compound	symmetry	functional	remark	result	observed
NiCrTeO6	P-31c	HSE06	-	largest absolute integrated magnetization in any Ni atomic sphere 1.76 μ_B; largest absolute integrated magnetization in any Cr atomic sphere 1.70 μ_B	-
AsBa2InS5	Cmc21	r²SCAN+rVV10	-	As-site Vzz -16.3 ×10²¹ V/m²; EFG asymmetry parameter η at the As site 0.15; modulus of the arsenic nuclear quadrupole coupling e²Qq/h 122 MHz; frequency of the uppermost As NQR line 61.4 MHz; In-site Vzz 5.64 ×10²¹ V/m²; EFG asymmetry parameter η at the In site 0.43	-
Ba2Bi3In	Pnma	r²SCAN+rVV10	-	In-site Vzz -4.75 ×10²¹ V/m²; EFG asymmetry parameter η at the In site 0.79; modulus of the indium nuclear quadrupole coupling e²Qq/h 88.7 MHz; frequency of the uppermost In NQR line 14.0 MHz	-
BaCuO5Pu	C2/c	r²SCAN+U	-	unsigned on-site spin magnetic moment (Cu, w/ SOC) 0.55 μ_B; unsigned on-site spin magnetic moment (Pu, w/ SOC) 1.95 μ_B	-
InLa3S6	Cmc21	r²SCAN+rVV10	-	conduction-band effective mass 1.40 m_0	-
MgPaI6	C2/m	r²SCAN+rVV10	-	Pa 6d orbital occupancy per atom 2.4; Pa 5f orbital occupancy per atom 1.9; band center ε_5f − E_VBM of occupied Pa states -0.89 eV; I 5p orbital occupancy per atom 5.3; band center ε_5p − E_VBM of occupied I states -2.66 eV	-
AuGaGe	P63mc	r2SCAN	-	Ge 4s orbital occupancy per atom 1.4; Ge 4s-band center vs. EF (occupied states) -9.17 eV; Ge 4p orbital occupancy per atom 2.8; Ge 4p-band center vs. EF (occupied states) -4.07 eV	-
C10H14Cl2N10O	P2/c	r²SCAN+rVV10	-	average volume per atom 10 Å³ per atom	volume 10.00 Å³/atom (90 K, diffraction)
GaRh2Y	Fm-3m	r2SCAN	-	formation enthalpy -0.8 eV atom⁻¹	-
Sr2VS4	Pnma	HSE06	-	computed direct band gap 1.30 eV	-
PdTlY	P-62m	r2SCAN	-	interband imaginary permittivity ε″ at 3 eV 15; interband imaginary permittivity ε″ at 5 eV 6.3	-
La4AuSe2S	P2/m	r²SCAN+rVV10	-	interband imaginary permittivity ε″ at 3 eV 3.9; interband imaginary permittivity ε″ at 5 eV 6.3	-
C10H18Cu3N4O16P4	P-1	r²SCAN+rVV10	-	mean Bader atomic volume of nitrogen 12.1 Å^3; mean Bader atomic volume of hydrogen 3.5 Å^3; mean Bader atomic volume of copper 11.1 Å^3; mean Bader atomic volume of carbon 8.9 Å^3; mean Bader atomic volume of phosphorus 3.4 Å^3; mean Bader atomic volume of oxygen 15.2 Å^3	-
Cl6CuFr2Sc	Fm-3m	r²SCAN+rVV10	-	average volume per atom 26 Å³ per atom	-
CrInO3	R-3	HSE06	-	largest absolute integrated magnetization in any Cr atomic sphere 2.49 μ_B	CrInO3 (Pnma): ordered moment 2.5 μB (for Cr, at 1.5 K, by neutron diffraction, on a polycrystal)
Cs8CmO6	P-1	r²SCAN+rVV10	-	abs(ms) on Cm (SOC) 5.38 μ_B; total ms (with SOC) 5.84 μB per formula unit	-
MnFe2	Cmcm	r2SCAN	-	interband imaginary permittivity ε″ at 3 eV 12; interband imaginary permittivity ε″ at 5 eV 6.9	-
ordered Sr0.5Ca0.5Pd	Fm-3m	r2SCAN	-	average net Bader charge per Sr atom 1.29 e; average net Bader charge per Ca atom 1.35 e; average net Bader charge per Pd atom -1.32 e	-
Cl12FeRb4Sb	P4/mmm	r²SCAN+U+rVV10	-	Rb-site Vzz -1.64 ×10²¹ V/m²; EFG asymmetry parameter η at the Rb site 0.27; modulus of the rubidium nuclear quadrupole coupling e²Qq/h 5.30 MHz; frequency of the uppermost Rb NQR line 2.68 MHz; Fe-site Vzz 0.59 ×10²¹ V/m²; EFG asymmetry parameter η at the Fe site 0.00	-
AsLa2Si	Cmcm	r²SCAN+rVV10	-	modulus of rigidity (G) 38.6 GPa; Young's modulus 97.5 GPa; Poisson's coefficient ν 0.26; D_calc 5.63 g cm⁻³; bulk modulus B 67.4 GPa; universal anisotropy index A^U 1.0	-
BeGeMgO4	I-4	r2SCAN	-	energy separation between the two highest valence bands 0.16 eV	-
AsCrInO6	P42nm	r²SCAN+U	-	mean combined spin moment of each Cr atom and the polarization it induces 2 μ_B	-
Ga3Mn	Pnma	r2SCAN	-	elastic modulus c11 120 GPa; elastic modulus c12 32.3 GPa; elastic modulus c13 46.9 GPa; elastic modulus c22 162 GPa; elastic modulus c23 17.1 GPa; elastic modulus c33 112 GPa	-
Ba2CoIr3O12	C2/m	r²SCAN+U	metallic, and in good metals electrons carry most of the heat	Pugh ratio (K/G) 1.75; longitudinal speed of sound 5.12 km/s; transverse sound velocity 2.92 km/s; mean acoustic wave velocity 3.24 km/s; Debye temperature (ΘD) 406 K; lower limit of lattice thermal conductivity 1.1 W m-1 K-1	-